Calculated properties

## MoNb₃W₂ (P4mm, #99)
PET-OMAD-S (machine-learned potential) results
atomic volume: 16.5 Å3/atom

## CoPSc (Pnma, #62)
MACE-MPA-0 (machine-learned potential) results
atomic volume: 13.5 Å3/atom

## Ca2Cu3Zn (P63/mmc)
r2SCAN results
atomic volume: 17.7 Å3/atom

## AsSbSr₃ (Pmmn, #59)
PET-MAD-S 1.6+D3(BJ) (machine-learned potential) results
atomic volume: 35.0 Å3/atom

## Cl₁₀CsRb₃Tl₂ (Pmm2, #25)
PET-MAD-S 1.6 (machine-learned potential) results
atomic volume: 34.5 Å3/atom

## HfS₂Se₄Sn₂ (Cm, #8)
rev-vdW-DF2 results
atomic volume: 25.1 Å3/atom

## AgS₃ScSeTi (C2/m, #12)
PBEsol results
atomic volume: 20.5 Å3/atom

## Ge₂Hf₂Nb (P4/mbm, #127)
mBEEF results
atomic volume: 17.5 Å3/atom

## Cu₄O₈Pd (F4̄3m, #216)
MACE-MPA-0 (machine-learned potential) results
atomic volume: 11.5 Å3/atom

## baddeleyite titania
PBEsol results
atomic volume: 9.6 Å3/atom
experiment: volume 8.68 Å³/atom (diffraction)

## Cl₆Mg₂Mn (C2/m, #12)
r2SCAN+rVV10 results
atomic volume: 22.2 Å3/atom

## Cr₂Pd₃Pt₃ (Fmmm, #69)
PBEsol results
atomic volume: 14.2 Å3/atom